Simulation summary

B8 aluminum arsenide, uniaxially strained by -1% along [0001]
functional: GGA-PBEsol
density of states within about 0.2 eV of the Fermi level: 0.188 states/eV per atom
mean Fermi velocity: 7.044 10⁵ m/s
energy relative to the unstrained cell: 0.439 meV/atom
uniaxial stress, positive in tension: -0.863 GPa

lithium cyanide (LiCN) (Pmmn)
functional: r²SCAN
calculated smallest direct gap: 5.426 eV

Mg2InRu3Ir3Sn3 (Imm2)
functional: HISS
volume: 15.5 Å³/atom

ε-FeSi-type nickel monosilicide, uniaxially strained by -2.4% along [111]
functional: r²SCAN+rVV10
calculated band gap: 0.00 eV
measured: unstrained NiSi (Pnma): band gap 0 eV (a metal, no gap)

K4OI2 (I4/mmm)
functional: GGA-PBEsol
remark: without LO-TO splitting
top optical phonon: 280 cm-1

PbSiC (P-3m1)
functional: AM05
density of states within about 0.2 eV of the Fermi level: 0.340 states/eV per atom

antifluorite Mg2Ge (Fm-3m)
functional: HSE
remark: without LO-TO splitting
top optical phonon: 259 cm-1

Cs2VI3F (Immm)
functional: GGA-PBEsol
remark: without LO-TO splitting
top optical phonon: 282 cm-1

Cu3O (P-31m), at a pressure of 6 GPa
functional: HISS
volume: 10.5 Å³/atom

ordered AgZnAl0.5In0.5Se3 (P1)
functional: GGA-PBEsol
transverse speed of sound in a polycrystal: 1.890 km/s
elastic Debye temperature: 217.8 K

In2B4As3Sb3 (P3m1)
functional: mBEEF
volume: 20.4 Å³/atom

Hg7S3SeTe3 (R3m)
functional: Stillinger-Weber (force field)
lowest optical phonon at the zone centre (negative if imaginary): 18.01 cm⁻¹